First-principles data

At the vdW-DF2 level, P substituting for O (5-fold site) in GdFeO3-type YTiO₃ (1/24 substitution) shows a total magnetic moment per cell of 7 μB and a maximum site-projected spin moment of 0.836 μB.

According to DFT (PBEsol), neutral interstitial Zr in Ba₃ZrTa₂O₉ (space group P4/mmm) (30-atom cell, chemical potentials of the pure elements) has an E_f of 6.55 eV.

According to HSE06 hybrid DFT, Fe substituting for Rh (next to 12 Rh) in TaRh₇ (space group Fm3̄m) (1/28 substitution) (remark: doubtful: the cells may be in different spin or electronic states, so their differences needn't come from the stated change) has an average DOS within approximately ±0.4 eV of the Fermi level of 0.600 states/eV per atom.

According to r2SCAN+SOC, FrAgSnF6 (space group P312) has a V/N of 22.4 A^3/atom.

According to rVV10, a neutral Se monovacancy (site 1 of 5) in HfPt₄Se₁₀ (space group P3̄m1) (45-atom cell, chemical potentials of the pure elements) has an E_f of 1.78 eV.

According to r2SCAN meta-GGA, the Ag₂Al(1 1 0) surface (space group P4/nmm) (8.1 Å thick film) has a surface energy σ of 1.02 J m-2.

At the MACE-MPA-0 (machine-learned potential) level, AgInTe₂ (space group P3m1) shows a V/N of 35.2 A^3/atom. Experimentally, AgInTe2 (I-42d) has a volume of 33.02 Å³/atom (diffraction).

According to HSE06 hybrid DFT, Fe₆Co (space group R3̄m) has an average DOS within approximately ±0.4 eV of the Fermi level of 0.422 states/eV per atom, a spin polarisation in the vicinity of the Fermi level of -50.94 % and a maximum site-projected spin moment of 3.019 μB.

At the EAM (force field) level, Pt5NiCu6 (space group Immm) shows a V/N of 12.4 A^3/atom.

According to DFT (PBEsol), the (100) surface of CuTa2O6 (space group P-1) (7.3 Å film) (remark: not the ground state) has a CBM depth below vacuum of 5.57 eV.

At the HSE06 hybrid DFT level, the Sc₃RhGa₂(1 1 0) surface (space group P4/mmm) (9.3 Å thick film) shows an average DOS within approximately ±0.2 eV of the Fermi level of 0.517 states/eV per atom.

According to r2SCAN meta-GGA, alpha-Np has an average DOS within approximately ±0.2 eV of the Fermi level of 2.090 states/eV per atom.

At the DFT-LDA level, Sc₄CuAu₃Ga₄ (space group Pm) shows a calculated bandgap of 0.00 eV.

According to r2SCAN+SOC, the PdTl₂(1 0 1) surface (space group I4/mcm) (8.7 Å thick film) (remark: doubtful: it includes the strain energy of another functional's geometry) has a surface energy σ of 0.54 J m-2.

At the HSE12 level, the Al₆AsSb₅(1 0 0) surface (space group C2) (12.9 Å thick film) (remark: doubtful: it includes the strain energy of another functional's geometry) shows a surface energy σ of 0.64 J m-2.

At the DFT (PBEsol) level, Si substituting for Ga in Sc₂ZnGa (space group P4/mmm) (1/8 substitution) shows an average DOS within approximately ±0.4 eV of the Fermi level of 0.630 states/eV per atom.

At the r2SCAN meta-GGA level, Ag substituting for Pt in LaPtCu4 (space group P-6m2) (1 in 6) shows an energy of substitution of 1.68 eV.

At the r2SCAN+SOC level, a neutral Sn-on-Zr antisite (8-fold site) in Zr5Sn3C (space group P63/mcm) (36-atom cell, from the pure elements) (remark: doubtful: it includes the strain energy of another functional's geometry) shows an E_f of 1.76 eV.

At the HSE06 hybrid DFT level, the CdHg₂STe₂(1 0 0) surface (space group Cmc2₁) (13.3 Å thick film) shows a calculated bandgap of 1.52 eV.

At the PET-OMat-S (machine-learned potential) level, the TiRuRhZn(1 1 0) surface (space group F4̄3m) (6.4 Å thick film) shows a surface energy σ of 1.94 J m-2.

According to v2-sregTM, the Mn₃Ir(1 1 1) surface (space group Pm3̄m) (8.2 Å thick film) (remark: doubtful: the cells may be in different spin or electronic states, so their differences needn't come from the stated change) has a maximum site-projected spin moment of 1.928 μB.

At the r2SCAN+D3(BJ) level, a nanosheet of ZrS₂ (space group R3̄m) (1L nanosheet) shows an E_vac − E_VBM of 6.79 eV. Measurements on ZrS2 (P-3m1) find an ionisation energy of 6.9 eV (single crystal, (001) face, photoemission threshold).

According to HSE06 hybrid DFT, P substituting for O (site 1 of 4) in La3ScO6 (space group Cmc21) (1 in 24) has a cell length a of 9.501 angstrom, a b lattice parameter of 11.90 angstrom, a lattice parameter c of 5.917 angstrom, an average distance from the impurity site to its closest neighbour of 2.403 angstrom and a ΔV_atom/V_atom of 3.147 %.

At the r2SCAN+D3(BJ) level, a sheet of CuAlTe2 (space group Pm) (2 layers) shows an average nearest-neighbor distance ⟨d_NN⟩ of 2.631 angstrom, an out-of-plane distance between the outermost atoms of 9.699 angstrom and a mean interlayer distance of 6.305 angstrom.

At the r2SCAN meta-GGA level, the (100) surface of HfRhPtIn (space group I-4m2) (6.3 Å film) shows a work function Φ of 4.23 eV.

At the r2SCAN meta-GGA level, Mg substituting for Cu in Cu2GaAlO4 (space group P-3m1) (12.5% Mg) (remark: doubtful: two programs disagree under PBEsol) shows a total magnetic moment per cell of 0.960 μB.

According to HSE06 hybrid DFT, the NaMgCuF₆(112̄0) surface (space group P312) (5.1 Å thick film) (remark: doubtful: the run may have ended in a false, metastable or unconverged electronic or spin state) has an average nearest-neighbor distance ⟨d_NN⟩ of 1.839 angstrom and a minimum nearest-neighbour distance of 1.737 angstrom.

According to DFT (PBEsol), Bi substituting for vanadium (site 2 of 3) in Ba₅V₅O₁₄ (space group P3̄m1) (1/5 substitution) has an average DOS within approximately ±0.4 eV of the Fermi level of 0.301 states/eV per atom, a spin polarisation in the vicinity of the Fermi level of 50.58 %, a total magnetic moment per cell of 1.014 μB and a maximum site-projected spin moment of 0.879 μB.

According to r2SCAN meta-GGA, SrY₃Au₄Al₄ (space group Pm) has an average DOS within approximately ±0.4 eV of the Fermi level of 0.506 states/eV per atom and a ΔE_mix vs. Pnma SrAuAl and Pnma YAuAl of 23.96 meV atom⁻¹.

At the DFT (PBEsol) level, N substituting for C (site 1 of 4) in Si7C4Ge3 (space group P1) (1 in 8) shows a cell length a of 3.080 angstrom, a b lattice parameter of 4.784 angstrom, a lattice parameter c of 13.38 angstrom and a ΔV_atom/V_atom of -1.363 %.

According to vdW-DF2, N substituting for S (site 2 of 7) in Hf₂Nb₂S₇Te (space group Cm) (1/14 substitution) has an average DOS within approximately ±0.4 eV of the Fermi level of 0.420 states/eV per atom.

At the DFT (PBEsol) level, Mg2FeCo3 (space group R-3m) shows a cell length a of 4.807 angstrom and a lattice parameter c of 11.56 angstrom.